Computed values

[HSEsol] Ti2MoCu (Fm-3m, no. 225), (110) facet, 8.7 Å film: computed band gap = 0.00 eV
[HISS] Y6GaAs2 (P-62m, no. 189), (10-10) facet, 13.6 Å film: computed band gap = 0.00 eV
[PBEsol+SOC] GdNi2Pd2In (Imm2): computed band gap = 0.00 eV
[rVV10] CoO2 (R-3m), sheet, 1 layer: computed band gap = 0.00 eV
[DFT-HSE06] hexagonal perovskite cesium trichlorovanadate(II) (remark: not the ground state): computed band gap = 3.26 eV
[DFT-HSE06] Cs2KRhF6 (Fm-3m, no. 225): computed band gap = 4.66 eV
[DFT-HSE06] hexagonal gadolinium oxysulphide (P-3m1, no. 164), (11-20) facet, 7.6 Å film: computed band gap = 3.40 eV; vs observed: bulk Gd2O2S (P-3m1): optical gap = 4.6 eV (roughly, at an unstated temperature)
[ωB97X] HgAl2Ga2Sb4Te (Pm, no. 6): computed band gap = 4.86 eV
[DFT-HSE06] Ti2Pt3Zn2 (R-3m), (0001) surface, 13.2 Å film: computed band gap = 0.00 eV
[MS-B86bl] SrY2S3 (P-3m1): computed band gap = 0.00 eV
[DFT (LDA)] NbMo2S2Se4 (Cm, no. 8): computed band gap = 0.00 eV
[HSE03] Hf3Zr6N (Cmc2_1, no. 36): computed band gap = 0.00 eV